Relaxed structures from a DFT study of Hf on Ce's site in CeO2 (Fm-3m)

They can include metastable forms and reference structures, such as a clean host or a free molecule. Learned potentials proposed many of the starting structures, and made any amorphous part.

A periodic cell (Ce19HfO40), relaxed in r2SCAN:
60
Lattice="-2.7188 5.4377 8.1565 8.1565 5.4377 2.7188 -8.1565 5.4377 -2.7188" pbc="T T T"
O -4.093 4.076 -1.361
O -6.858 6.732 -1.429
O -4.095 6.801 -1.361
Hf 0.007 0.007 0.006
Ce -2.699 2.696 0.005
Ce -5.446 5.438 -0.024
Ce 0 5.438 0.001
Ce -2.698 8.181 0.003
O -6.791 6.797 1.333
O -1.294 9.58 1.299
O 1.303 9.572 1.299
O -4.072 4.076 1.367
O -1.354 4.071 1.367
O 1.366 4.065 1.355
O -4.072 6.8 1.369
O -1.353 6.812 1.367
O 1.368 6.807 1.355
O -4.054 9.516 1.365
Ce 0.002 2.696 2.702
Ce -2.724 5.44 2.723
Ce 2.723 5.438 2.726
Ce -5.436 8.158 2.721
Ce 0.008 8.18 2.699
Ce -2.692 10.875 2.709
O 6.862 6.745 4.025
O -1.361 4.076 4.097
O 1.368 4.077 4.076
O -4.081 6.798 4.104
O -1.36 6.8 4.096
O 1.37 6.8 4.074
O 4.103 6.795 4.083
O -6.82 9.518 4.074
O -4.085 9.516 4.084
O -1.356 9.513 4.061
O 1.366 9.519 4.056
O -9.581 9.581 4.142
O -4.087 12.239 4.084
O -1.357 12.238 4.064
Ce -0.025 5.439 5.449
Ce 2.72 8.157 5.438
Ce -5.439 10.876 5.432
Ce 0.007 10.877 5.435
Ce -2.72 8.134 5.457
Ce -2.725 13.619 5.458
O 1.336 6.796 6.793
O -4.084 9.503 6.802
O -1.363 9.507 6.791
O 1.355 9.514 6.79
O 4.075 9.52 6.819
O -4.084 12.243 6.803
O -1.364 12.248 6.792
O 1.354 12.239 6.787
O -4.018 6.734 6.865
O -1.423 6.742 6.854
Ce -0.017 8.135 8.152
Ce 2.732 10.875 8.184
Ce -0.017 13.617 8.152
O 1.376 9.515 9.519
O 1.378 12.239 9.517
O 4.134 9.569 9.573

A periodic cell (Ce19HfO40, charge +2), relaxed in r2SCAN with forces of up to 0.45 eV/Å left:
60
Lattice="-2.7188 5.4377 8.1565 8.1565 5.4377 2.7188 -8.1565 5.4377 -2.7188" pbc="T T T"
O -4.095 4.068 -1.332
O -4.208 6.823 -1.308
Ce -2.662 2.659 0.005
Ce 0.006 5.44 0.027
Ce -2.769 8.101 0.038
Hf -0.255 10.599 0.035
Ce -5.372 5.331 0.064
O -6.8 6.789 1.131
O -1.395 9.46 1.33
O -4.046 4.045 1.385
O -1.356 4.032 1.386
O 1.387 4.015 1.392
O 4.113 4.129 1.37
O -4.077 6.748 1.418
O -1.348 6.758 1.426
O 1.377 6.831 1.378
O -4.101 9.488 1.373
O 1.222 9.672 1.384
Ce 2.735 5.444 2.734
Ce -5.443 8.169 2.714
Ce -2.703 10.879 2.741
Ce -0.07 2.774 2.769
Ce -2.708 5.443 2.769
Ce 0.013 8.157 2.759
O -1.339 4.093 4.114
O 1.345 4.079 4.111
O 6.982 6.641 4.109
O -4.078 6.846 4.122
O 1.403 6.778 4.093
O 4.16 6.776 4.079
O -6.832 9.543 4.102
O -4.098 9.542 4.094
O -1.359 9.544 4.07
O 1.39 9.489 4.107
O -4.066 12.248 4.105
O -1.368 12.276 4.114
O -1.338 6.826 4.195
O -9.637 9.617 4.165
Ce -2.755 8.218 5.434
Ce 0.001 10.918 5.418
Ce 0.044 5.421 5.451
Ce 2.765 8.149 5.458
Ce -5.457 10.892 5.455
Ce -2.734 13.609 5.486
O 1.338 12.286 6.719
O 1.405 6.839 6.817
O -1.29 6.898 6.82
O -4.082 9.471 6.813
O 4.108 9.544 6.841
O -1.337 9.602 6.792
O 1.413 9.59 6.788
O -4.13 12.193 6.841
O -1.38 12.294 6.828
O -3.987 6.668 6.887
Ce 0.142 8.326 8.118
Ce 2.755 10.926 8.174
Ce -0.039 13.642 8.161
O -1.496 6.688 8.261
O 1.395 12.266 9.492
O 4.052 9.474 9.589

A periodic cell (Ce19HfO40, charge +4), relaxed in r2SCAN with forces of up to 0.39 eV/Å left:
60
Lattice="-2.7188 5.4377 8.1565 8.1565 5.4377 2.7188 -8.1565 5.4377 -2.7188" pbc="T T T"
O -4.103 4.091 -1.345
O -4.217 6.836 -1.346
Ce -2.661 2.691 -0.009
Ce 0.008 5.446 0.01
Ce -2.757 8.1 0.039
Hf -0.24 10.536 0.012
Ce -5.375 5.345 0.052
O 1.24 1.282 0.661
O -6.806 6.787 1.12
O 1.399 6.837 1.35
O -1.383 9.458 1.308
O 1.235 9.638 1.317
O -4.054 4.045 1.375
O -1.346 4.028 1.356
O 1.397 4.051 1.363
O -4.072 6.745 1.392
O -4.091 9.493 1.357
O -1.331 6.757 1.462
Ce -0.048 2.78 2.748
Ce 2.751 5.466 2.72
Ce -5.442 8.166 2.689
Ce -2.726 10.872 2.724
Ce -2.705 5.44 2.759
Ce 0.018 8.147 2.752
O 7.005 6.653 4.008
O -1.368 9.548 4.033
O -1.333 4.086 4.084
O 1.352 4.079 4.089
O 1.409 6.775 4.066
O 4.172 6.781 4.071
O -4.08 6.861 4.095
O -6.831 9.549 4.089
O 1.375 9.491 4.083
O -9.634 9.636 4.141
O -4.093 9.563 4.073
O -4.129 12.263 4.097
O -1.393 12.271 4.05
O -1.338 6.828 4.318
Ce 0.062 5.391 5.402
Ce 2.744 8.155 5.429
Ce -2.771 8.257 5.385
Ce -5.483 10.895 5.441
Ce -0.006 10.92 5.385
Ce -2.743 13.594 5.448
O 1.338 12.284 6.693
O 1.248 6.854 6.786
O -4.087 9.477 6.787
O -1.327 9.494 6.761
O 1.434 9.615 6.781
O 4.112 9.553 6.826
O -4.138 12.195 6.842
O -1.385 12.264 6.784
O -3.86 6.674 6.86
O -1.477 6.714 7.455
Ce 0.176 8.4 8.14
Ce 2.774 10.941 8.136
Ce -0.016 13.623 8.139
O 1.419 9.59 9.516
O 1.454 12.279 9.469
O 4.066 9.472 9.581

A periodic cell (Ce19HfO40, charge +1, atomic moments summing to 0.9 μB), relaxed in r2SCAN with forces of up to 0.16 eV/Å left:
60
Lattice="-2.7188 5.4377 8.1565 8.1565 5.4377 2.7188 -8.1565 5.4377 -2.7188" pbc="T T T"
O -4.084 6.803 -1.353
O -4.089 4.067 -1.343
O -6.719 6.896 -1.29
Ce -2.675 2.694 -0.006
Ce -5.416 5.413 0.01
Ce 0.006 5.446 0.012
Ce -2.726 8.149 0.017
O -1.337 9.524 1.283
O 1.267 9.717 1.264
O -4.063 4.072 1.372
O -1.358 4.051 1.376
O 1.372 4.13 1.36
O -6.786 6.808 1.352
O -4.072 6.792 1.375
O -1.353 6.789 1.403
O 4.081 6.808 1.361
O 1.359 6.884 1.354
O -4.067 9.519 1.369
Ce -0.005 2.752 2.738
Ce -2.722 5.437 2.738
Ce 2.732 5.459 2.726
Ce -5.436 8.166 2.725
Ce 0.006 8.192 2.711
Ce -2.676 10.86 2.712
O 7.042 6.689 3.974
O 1.376 9.511 4.048
O -1.366 12.252 4.044
O -1.355 4.092 4.098
O 1.359 4.096 4.093
O -4.075 6.803 4.092
O 1.399 6.804 4.074
O 4.181 6.796 4.082
O -9.597 9.531 4.097
O -6.823 9.538 4.089
O -4.074 9.515 4.095
O -1.352 9.522 4.05
O -4.092 12.223 4.083
O -1.342 6.816 4.171
Ce 2.738 8.154 5.437
Ce -5.437 10.879 5.44
Ce 0.008 10.89 5.424
Ce -2.724 13.588 5.434
Ce -0.012 5.446 5.474
Ce -2.727 8.139 5.474
O -4.059 6.713 6.816
O 1.329 6.821 6.793
O -4.076 9.494 6.81
O -1.349 9.497 6.779
O 1.363 9.537 6.774
O 4.079 9.512 6.819
O -4.079 12.234 6.816
O -1.361 12.23 6.785
O 1.347 12.259 6.795
O -1.466 6.7 7.028
Ce 0.019 8.189 8.139
Ce 2.709 10.894 8.153
Ce -0.021 13.636 8.153
O 1.38 9.523 9.513
O 4.126 9.558 9.571
Hf 5.324 10.744 10.758

A periodic cell (Ce19HfO40, charge +3, atomic moments summing to 0.9 μB), relaxed in r2SCAN with forces of up to 0.41 eV/Å left:
60
Lattice="-2.7188 5.4377 8.1565 8.1565 5.4377 2.7188 -8.1565 5.4377 -2.7188" pbc="T T T"
O -4.103 4.082 -1.345
O -4.236 6.836 -1.324
Ce -2.663 2.665 -0.01
Ce 0.003 5.43 0.019
Ce -2.783 8.08 0.044
Hf -0.297 10.537 0.033
Ce -5.375 5.33 0.058
O -6.806 6.784 1.123
O -1.416 9.43 1.326
O -4.053 4.033 1.381
O -1.356 4.02 1.368
O 1.393 4.013 1.378
O 4.123 4.158 1.381
O -4.079 6.737 1.411
O 1.381 6.836 1.367
O -4.108 9.486 1.374
O 1.211 9.684 1.364
O -1.342 6.743 1.457
Ce 2.741 5.458 2.735
Ce -5.445 8.169 2.701
Ce -2.72 10.875 2.739
Ce -0.067 2.765 2.758
Ce -2.711 5.429 2.764
Ce 0.015 8.145 2.763
O -1.371 9.537 4.048
O -1.337 4.087 4.1
O 1.342 4.079 4.104
O 7.017 6.627 4.072
O 1.409 6.769 4.076
O 4.177 6.774 4.075
O -4.077 6.855 4.106
O -6.846 9.549 4.091
O -4.102 9.546 4.096
O 1.374 9.481 4.102
O -4.101 12.251 4.106
O -1.382 12.264 4.094
O -9.656 9.637 4.155
O -1.337 6.826 4.276
Ce 0.047 5.396 5.422
Ce -2.778 8.234 5.408
Ce -5.475 10.893 5.45
Ce -0.008 10.916 5.408
Ce 2.756 8.147 5.45
Ce -2.742 13.598 5.473
O 1.334 12.294 6.699
O 1.344 6.853 6.798
O -4.084 9.459 6.801
O 4.116 9.549 6.837
O -1.33 9.558 6.774
O 1.429 9.613 6.793
O -1.388 12.282 6.816
O -3.94 6.642 6.863
O -4.146 12.17 6.854
O -1.298 6.881 7.101
Ce 0.189 8.388 8.148
Ce 2.772 10.945 8.168
Ce -0.036 13.637 8.154
O -1.514 6.657 8.406
O 1.413 12.281 9.482
O 4.033 9.434 9.582

A periodic cell (Ce19HfO40, charge +4), relaxed in r2SCAN with forces of up to 0.59 eV/Å left:
60
Lattice="-2.7188 5.4377 8.1565 8.1565 5.4377 2.7188 -8.1565 5.4377 -2.7188" pbc="T T T"
O -4.101 4.067 -1.356
O -7.217 6.815 -1.367
O -4.293 6.803 -1.353
Ce -2.767 2.763 -0.067
Ce -5.423 5.371 0.028
Ce -2.769 8.124 -0.011
O -0.406 1.197 1.188
O -1.346 9.636 1.207
O 1.286 9.611 1.206
O -4.105 4.063 1.325
O -6.801 6.831 1.267
O 1.363 6.818 1.309
O -4.103 9.473 1.349
O -1.381 4.013 1.376
O 1.378 4.081 1.366
O -4.084 6.757 1.394
O -1.365 6.814 1.362
Ce -2.74 5.447 2.73
Ce 2.757 5.465 2.689
Ce -5.443 8.136 2.732
Ce 0.007 8.171 2.667
Ce -2.785 10.754 2.754
Ce 0.002 2.957 2.88
O -1.39 12.253 3.893
O 1.446 6.832 4.033
O 4.3 6.771 4.049
O -9.573 9.421 4.028
O -1.386 9.505 4.034
O 1.334 9.535 4.013
O -1.385 4.14 4.116
O 1.36 4.161 4.129
O -1.326 6.824 4.129
O -6.829 9.527 4.09
O -4.097 9.453 4.076
O -4.125 12.153 4.056
O -4.083 6.746 4.178
Ce 2.732 8.141 5.405
Ce -5.485 10.851 5.427
Ce -0.021 10.869 5.367
Ce -2.77 13.506 5.367
Ce 0 5.487 5.476
Ce -2.712 8.098 5.473
O -1.413 12.154 6.703
O 1.337 12.23 6.732
O 1.327 6.84 6.782
O -4.088 9.438 6.782
O -1.365 9.437 6.77
O 1.343 9.533 6.757
O 4.057 9.465 6.75
O -4.181 12.171 6.797
O -1.442 6.629 6.953
O -4.03 6.618 7.066
Hf -2.735 15.932 7.878
Ce 0.028 8.216 8.088
Ce 2.687 10.835 8.111
Ce -2.738 10.861 8.137
Ce -0.023 13.571 8.109
O 4.125 9.438 9.453
O 1.386 9.523 9.476
O 1.385 12.243 9.456

A periodic cell (Ce19HfO40, charge +3, atomic moments summing to 0.9 μB), relaxed in r2SCAN with forces of up to 0.68 eV/Å left:
60
Lattice="-2.7188 5.4377 8.1565 8.1565 5.4377 2.7188 -8.1565 5.4377 -2.7188" pbc="T T T"
O -4.101 4.086 -1.349
O -4.182 6.837 -1.342
Ce -2.662 2.671 -0.01
Ce -5.373 5.34 0.041
Ce 0.01 5.437 0.012
Ce -2.755 8.099 0.039
Hf -0.252 10.573 0.015
O 1.272 1.282 0.661
O -6.805 6.786 1.103
O -1.383 9.464 1.306
O 1.227 9.632 1.328
O -1.345 4.031 1.361
O 1.4 4.045 1.364
O -4.05 4.05 1.369
O -4.076 6.743 1.389
O 1.387 6.832 1.351
O -4.096 9.492 1.359
O -1.337 6.758 1.465
Ce -0.06 2.764 2.737
Ce 2.744 5.465 2.721
Ce -5.446 8.165 2.685
Ce 0.019 8.155 2.748
Ce -2.718 10.88 2.713
Ce -2.712 5.434 2.761
O 6.95 6.649 4.033
O -1.367 9.547 4.034
O -1.329 4.083 4.081
O 1.343 4.078 4.087
O 1.4 6.774 4.065
O 4.151 6.786 4.067
O -4.075 6.861 4.08
O 1.382 9.49 4.082
O -9.636 9.628 4.129
O -6.83 9.552 4.08
O -4.097 9.55 4.081
O -4.118 12.256 4.097
O -1.384 12.273 4.07
O -1.342 6.821 4.329
Ce 0.06 5.391 5.411
Ce -2.778 8.249 5.393
Ce 2.752 8.156 5.432
Ce -5.471 10.898 5.442
Ce 0 10.916 5.385
Ce -2.739 13.602 5.46
O 1.338 12.289 6.691
O -3.921 6.679 6.837
O 1.282 6.863 6.783
O -4.082 9.486 6.791
O -1.318 9.495 6.76
O 4.115 9.549 6.829
O 1.433 9.615 6.779
O -4.12 12.198 6.844
O -1.378 12.257 6.794
O -1.444 6.727 7.433
Ce 0.194 8.393 8.14
Ce 2.781 10.951 8.147
Ce -0.03 13.633 8.139
O 1.422 9.592 9.519
O 1.422 12.28 9.47
O 4.065 9.479 9.587

A periodic cell (Ce38HfO78), relaxed in r2SCAN:
117
Lattice="-8.1565 5.4377 8.1565 -8.1565 -8.1565 5.4377 8.1565 5.4377 8.1565" pbc="T T T"
O -1.293 -1.291 1.291
Ce -2.693 -0.002 2.693
O -4.083 -4.084 4.078
O -4.074 -1.364 4.073
O -1.36 -1.36 4.056
O -4.074 1.358 4.072
O -1.36 1.358 4.056
O 1.359 1.359 4.052
Hf -8.151 -8.153 5.44
Ce -5.462 -5.464 5.44
Ce -2.724 -2.724 5.435
Ce -5.433 0.001 5.432
Ce -0.002 -0.002 5.432
Ce -2.724 2.718 5.433
Ce 2.724 2.72 5.433
O -6.867 -6.868 6.728
O -6.798 -4.102 6.798
O -4.082 -4.082 6.802
O -6.798 -1.36 6.797
O -4.078 -1.36 6.797
O -1.358 -1.36 6.798
O -6.797 1.381 6.796
O -4.084 1.364 6.792
O -1.359 1.359 6.788
O 1.359 1.359 6.787
O -4.102 4.079 6.796
O -1.369 4.079 6.798
O 1.365 4.078 6.797
O 4.1 4.081 6.796
O -6.863 4.147 6.865
Ce -8.159 -5.463 8.134
Ce -5.433 -2.721 8.162
Ce -8.156 0.002 8.154
Ce -2.724 0.006 8.157
Ce -5.463 2.745 8.156
Ce -0.001 2.715 8.16
Ce -2.726 5.438 8.158
O -9.52 -4.078 9.514
O -6.795 -4.078 9.514
O -4.073 -4.079 9.52
O -6.797 -1.351 9.515
O -4.074 -1.355 9.521
O -1.359 -1.358 9.537
O -9.516 -1.35 9.516
O -9.515 1.384 9.513
O -6.799 1.382 9.516
O -4.083 1.363 9.516
O -1.363 1.358 9.518
O 1.363 1.358 9.515
O -6.861 4.139 9.455
O -4.103 4.079 9.515
O -1.366 4.078 9.515
O 1.367 4.079 9.516
O 4.102 4.077 9.514
Ce -8.157 -2.722 10.872
Ce -2.692 -2.718 10.901
Ce -10.881 0.005 10.875
Ce -5.432 0.003 10.877
Ce 0.002 -0.025 10.897
Ce -8.158 2.744 10.853
Ce -2.724 2.715 10.874
Ce 2.724 2.714 10.874
Ce -5.464 5.435 10.851
Ce -0.001 5.441 10.879
O -12.259 -1.359 12.237
O -9.524 -1.36 12.234
O -6.791 -1.36 12.235
O -4.053 -1.36 12.235
O -1.357 1.334 12.234
O 1.359 1.337 12.237
O -9.52 1.36 12.235
O -6.793 1.361 12.233
O -4.073 1.355 12.235
O -6.798 4.077 12.216
O -4.083 4.073 12.229
O -1.359 4.068 12.235
O 1.36 4.069 12.234
O -4.084 6.796 12.23
O -1.363 6.797 12.236
O 1.363 6.796 12.236
O -1.292 -1.428 12.302
Ce -5.431 -2.719 13.592
Ce -8.156 0.003 13.59
Ce -2.694 -0.027 13.596
Ce -5.433 2.712 13.593
Ce 0 2.716 13.596
Ce -2.724 5.439 13.588
Ce 0 8.182 13.617
O -1.296 -1.421 14.892
O -4.075 6.801 14.947
O -12.261 -1.362 14.954
O -9.523 -1.36 14.953
O -6.789 -1.361 14.952
O -4.056 -1.361 14.954
O -1.36 1.34 14.954
O -9.516 1.36 14.962
O -6.798 1.359 14.963
O -4.074 1.354 14.958
O -6.799 4.079 14.952
O -4.079 4.079 14.954
O -1.359 4.078 14.953
O -1.358 6.815 14.952
O -1.298 9.574 15.01
Ce -10.881 -0.002 16.316
Ce -5.434 0.001 16.319
Ce -8.155 2.721 16.318
Ce -2.724 2.717 16.318
Ce -5.434 5.442 16.315
Ce -2.693 8.184 16.308
O -9.517 1.359 17.692
O -6.797 1.361 17.697
O -4.084 1.36 17.678
O -6.797 4.079 17.693
O -4.082 4.083 17.676
O -4.073 6.802 17.672
Ce -5.464 2.721 19.056
O -6.859 4.017 20.453

A periodic cell (Ce38HfO78, charge +2), relaxed in r2SCAN:
117
Lattice="-8.1565 5.4377 8.1565 -8.1565 -8.1565 5.4377 8.1565 5.4377 8.1565" pbc="T T T"
O -1.403 -1.404 1.288
Ce -2.711 -0.001 2.714
O 1.36 1.363 3.818
O -4.021 -4.023 4.045
O -1.331 -1.335 4.049
O -4.061 -1.334 4.068
O -4.08 1.362 4.071
O -1.372 1.386 4.092
Ce -5.285 -5.285 5.38
Ce -2.675 -2.677 5.437
Ce -5.434 0.006 5.426
Ce 0.004 0.002 5.421
Ce -2.734 2.711 5.447
Ce 2.718 2.724 5.402
O -6.928 -6.925 5.527
O 1.348 1.359 6.684
O -9.333 -6.95 6.802
O -6.759 -4.19 6.81
O -4.024 -4.025 6.779
O -6.795 -1.396 6.788
O -4.074 -1.332 6.793
O -1.345 -1.345 6.783
O -6.806 1.381 6.794
O -4.1 1.388 6.799
O -1.368 1.361 6.793
O -4.138 4.091 6.796
O -1.395 4.092 6.794
O 1.345 4.075 6.789
O 4.05 4.06 6.766
O -6.942 4.162 6.87
Ce -8.161 -0.004 8.15
Ce -2.741 0.013 8.146
Ce -0.016 2.732 8.129
Ce -5.493 2.758 8.149
Ce -8.232 -5.384 8.186
Ce -5.436 -2.708 8.162
O -9.523 -4.075 9.503
O -6.819 -4.058 9.524
O -4.087 -4.092 9.494
O -9.513 -1.364 9.505
O -4.084 -1.366 9.511
O -6.794 -1.324 9.507
O -1.37 -1.341 9.527
O -9.521 1.34 9.512
O -6.803 1.438 9.513
O -4.095 1.369 9.508
O -1.374 1.369 9.513
O 1.33 1.36 9.46
O -4.125 4.076 9.514
O -1.389 4.087 9.503
O 1.337 4.081 9.501
O 4.053 4.067 9.501
O -6.951 4.266 9.529
Ce -0.041 0.029 10.843
Ce 2.71 2.751 10.843
Ce -8.153 -2.703 10.882
Ce -2.716 -2.724 10.876
Ce -10.843 -0.004 10.852
Ce -5.423 0.012 10.873
Ce -8.149 2.725 10.877
Ce -2.722 2.7 10.867
Ce -5.385 5.359 10.911
Ce -0.005 5.435 10.87
O -9.49 -1.351 12.234
O -6.769 -1.36 12.229
O -4.031 -1.368 12.226
O -12.186 -1.332 12.226
O -4.049 1.334 12.239
O -1.345 1.299 12.221
O -9.482 1.378 12.239
O -6.776 1.354 12.236
O 1.386 1.402 12.206
O -1.346 4.041 12.229
O -4.065 4.056 12.22
O 1.362 4.092 12.226
O -4.072 6.766 12.247
O -1.359 6.788 12.227
O 1.356 6.799 12.229
O -1.266 -1.509 12.298
O -6.763 4.065 12.268
Ce -10.886 -2.702 13.589
Ce -5.437 -2.73 13.576
Ce -2.674 -0.058 13.582
Ce -8.147 0.007 13.595
Ce -5.422 2.686 13.612
Ce 0.018 2.707 13.58
Ce -2.707 5.418 13.594
Ce -0.003 8.15 13.592
O -9.561 -1.353 14.948
O -6.785 -1.364 14.945
O -4.009 -1.373 14.943
O -1.356 1.312 14.944
O -1.348 4.047 14.943
O -4.077 4.063 14.948
O -4.102 6.776 14.944
O -1.373 6.764 14.946
O -12.353 -1.324 14.974
O -4.062 1.332 14.95
O -9.489 1.369 14.97
O -6.785 1.358 14.968
O -6.802 4.075 14.995
O -1.4 9.471 14.992
Ce -10.874 -0.002 16.321
Ce -5.431 -0.012 16.307
Ce -8.154 2.717 16.328
Ce -2.731 2.718 16.301
Ce -5.45 5.425 16.308
Ce -2.778 8.1 16.295
Hf -0.268 10.605 16.313
O -9.517 1.36 17.691
O -6.781 1.351 17.695
O -4.081 1.354 17.677
O -4.081 4.056 17.659
O -4.102 6.773 17.659
O -6.798 4.08 17.766
Ce -5.41 2.679 19.011
O -6.725 4.151 20.41

A periodic cell (Ce38HfO78, charge +4), relaxed in r2SCAN:
117
Lattice="-8.1565 5.4377 8.1565 -8.1565 -8.1565 5.4377 8.1565 5.4377 8.1565" pbc="T T T"
O -1.393 -1.401 1.306
Ce -2.716 -0.004 2.729
O 1.374 1.371 3.839
O -3.998 -4.004 4.074
O -4.044 -1.322 4.066
O -1.321 -1.328 4.059
O -4.068 1.362 4.076
O -1.36 1.393 4.065
O -6.9 -6.872 4.74
Ce -5.237 -5.226 5.436
Ce -2.646 -2.658 5.448
Ce -5.425 0.01 5.434
Ce 0.017 0.01 5.429
Ce -2.715 2.711 5.449
Ce 2.729 2.731 5.417
O -6.895 -6.878 6.108
O -9.333 -6.929 6.739
O 1.363 1.361 6.692
O -6.751 -4.131 6.805
O -3.999 -4.008 6.808
O -6.789 -1.365 6.794
O -4.065 -1.321 6.796
O -1.327 -1.34 6.792
O -6.794 1.409 6.801
O -4.087 1.393 6.805
O -1.356 1.366 6.782
O -4.117 4.096 6.801
O -1.382 4.102 6.798
O 1.358 4.084 6.792
O 4.067 4.068 6.775
O -6.916 4.208 6.861
Ce -2.734 0.021 8.144
Ce -0.005 2.745 8.123
Ce 2.729 5.429 8.145
Ce -8.207 -5.361 8.206
Ce -5.429 -2.678 8.178
Ce -8.154 0.002 8.16
Ce -5.465 2.747 8.162
O -9.508 -4.067 9.509
O -6.805 -4.051 9.525
O -4.065 -4.078 9.513
O -9.506 -1.354 9.515
O -4.077 -1.359 9.519
O -6.787 -1.32 9.517
O -1.37 -1.333 9.527
O -9.523 1.342 9.528
O -6.797 1.428 9.528
O -4.088 1.38 9.514
O -1.365 1.375 9.513
O 1.331 1.363 9.452
O -4.119 4.092 9.525
O -1.387 4.094 9.505
O 1.35 4.082 9.506
O 4.061 4.063 9.511
O -6.929 4.225 9.486
Ce -0.055 0.066 10.814
Ce 2.719 2.743 10.844
Ce -8.15 -2.693 10.889
Ce -2.716 -2.727 10.868
Ce -10.848 0 10.854
Ce -5.419 0.019 10.885
Ce -8.142 2.71 10.894
Ce -2.716 2.716 10.874
Ce -5.37 5.374 10.935
Ce 0.006 5.429 10.869
O -6.772 -1.354 12.239
O -3.996 -1.364 12.231
O -12.318 -1.317 12.224
O -9.541 -1.343 12.243
O -4.045 1.346 12.246
O -1.338 1.315 12.223
O 1.408 1.29 12.193
O -9.468 1.384 12.243
O -6.769 1.36 12.248
O 1.379 4.043 12.23
O -4.057 4.067 12.23
O -1.334 4.053 12.235
O -1.34 6.802 12.241
O 1.366 6.78 12.237
O -1.184 -1.491 12.29
O -6.754 4.074 12.271
O -4.055 6.776 12.25
Ce -10.881 -2.703 13.599
Ce -8.138 0.011 13.608
Ce -2.679 -0.027 13.59
Ce -5.415 2.691 13.625
Ce 0.025 2.717 13.588
Ce -2.696 5.423 13.608
Ce 0.007 8.139 13.593
O -1.336 1.314 14.949
O -1.336 4.046 14.946
O -9.545 -1.353 14.959
O -6.774 -1.364 14.952
O -3.997 -1.372 14.951
O -12.321 -1.318 14.972
O -4.047 1.336 14.953
O -9.473 1.375 14.986
O -6.776 1.36 14.975
O -6.79 4.078 15.045
O -4.067 4.071 14.953
O -4.093 6.78 14.961
O -1.36 6.77 14.954
O -1.387 9.477 15.014
Ce -10.848 0.003 16.337
Ce -5.422 -0.018 16.304
Ce -8.146 2.713 16.339
Ce -2.714 2.728 16.301
Ce -5.434 5.432 16.316
Ce -2.77 8.099 16.306
Hf -0.261 10.573 16.324
O -6.766 1.34 17.69
O -9.502 1.365 17.706
O -4.069 1.355 17.682
O -4.068 4.049 17.657
O -4.101 6.768 17.677
O -6.794 4.076 17.907
Ce -5.374 2.651 18.988

A periodic cell (Ce38HfO78, charge +1, atomic moments summing to 0.9 μB), relaxed in r2SCAN with forces of up to 0.11 eV/Å left:
117
Lattice="-8.1565 5.4377 8.1565 -8.1565 -8.1565 5.4377 8.1565 5.4377 8.1565" pbc="T T T"
O -1.347 -1.346 1.275
Ce -2.688 -0.018 2.698
O -1.347 -1.351 4.044
O -1.364 1.369 4.043
O -4.071 -4.075 4.075
O -4.061 -1.36 4.065
O -4.071 1.354 4.067
O 1.365 1.366 4.083
Ce -5.424 -5.423 5.421
Ce -2.715 -2.719 5.435
Ce -5.427 -0.001 5.427
Ce 0.006 0.002 5.443
Ce -2.727 2.717 5.435
Ce 2.722 2.721 5.439
O -9.277 -6.905 6.686
O -6.792 -4.065 6.798
O -4.072 -4.073 6.792
O -6.8 -1.352 6.793
O -4.076 -1.354 6.79
O -1.354 -1.356 6.783
O -6.794 1.365 6.791
O -4.083 1.374 6.792
O -1.359 1.359 6.782
O 1.356 1.356 6.796
O -6.878 4.089 6.809
O -4.112 4.086 6.804
O -1.374 4.083 6.804
O 1.363 4.08 6.8
O 4.094 4.075 6.791
O -6.725 -6.715 6.877
Ce -8.16 0.006 8.149
Ce -5.461 2.746 8.142
Ce -8.169 -5.414 8.176
Ce -5.437 -2.707 8.156
Ce -2.725 0.007 8.152
Ce -0.001 2.714 8.159
Ce -2.718 5.439 8.16
O -6.904 4.282 9.412
O -9.524 -4.07 9.525
O -6.802 -4.057 9.521
O -4.083 -4.079 9.507
O -9.518 -1.352 9.514
O -4.081 -1.353 9.512
O -1.363 -1.362 9.512
O -6.801 -1.318 9.513
O -9.519 1.366 9.513
O -6.802 1.448 9.513
O -4.085 1.363 9.509
O -1.363 1.351 9.522
O 1.353 1.35 9.514
O -4.116 4.071 9.524
O -1.375 4.076 9.516
O 1.357 4.075 9.514
O 4.082 4.071 9.51
Ce -8.157 -2.71 10.879
Ce -2.727 -2.718 10.863
Ce -10.876 -0.001 10.869
Ce -5.435 0.015 10.875
Ce -0.013 -0.024 10.899
Ce -8.168 2.746 10.853
Ce -2.722 2.707 10.87
Ce 2.719 2.715 10.868
Ce -5.427 5.418 10.891
Ce 0.007 5.431 10.872
O -12.27 -1.353 12.229
O -9.529 -1.355 12.235
O -6.798 -1.358 12.231
O -4.074 -1.358 12.228
O -1.348 -1.448 12.244
O -1.351 1.319 12.238
O 1.367 1.319 12.225
O -9.508 1.371 12.229
O -6.791 1.362 12.229
O -4.064 1.35 12.236
O -6.788 4.072 12.214
O -4.073 4.067 12.238
O -1.352 4.054 12.235
O 1.366 4.056 12.233
O -4.073 6.791 12.24
O -1.354 6.78 12.225
O 1.367 6.785 12.227
Ce -5.43 -2.723 13.585
Ce -8.148 0.006 13.59
Ce -2.686 -0.023 13.578
Ce -5.432 2.702 13.602
Ce 0.005 2.718 13.599
Ce -2.717 5.431 13.594
Ce 0.006 8.141 13.582
O -9.503 -1.363 14.947
O -6.754 -1.365 14.945
O -3.975 -1.368 14.946
O -1.363 6.803 14.946
O -12.232 -1.358 14.959
O -4.076 1.347 14.954
O -1.368 1.323 14.962
O -9.509 1.359 14.957
O -6.794 1.357 14.958
O -6.798 4.075 14.975
O -4.08 4.072 14.957
O -1.357 4.067 14.952
O -4.083 6.79 14.956
O -1.309 9.557 14.997
Hf -0.115 10.747 16.189
Ce -10.872 -0.002 16.314
Ce -5.422 -0.006 16.312
Ce -8.161 2.711 16.314
Ce -2.731 2.72 16.318
Ce -5.437 5.437 16.324
Ce -2.724 8.147 16.311
O -9.517 1.35 17.685
O -6.794 1.35 17.675
O -4.088 1.356 17.684
O -4.087 4.07 17.674
O -4.082 6.791 17.673
O -6.804 4.069 17.759
Ce -5.459 2.704 19.061
O -6.905 3.969 20.608
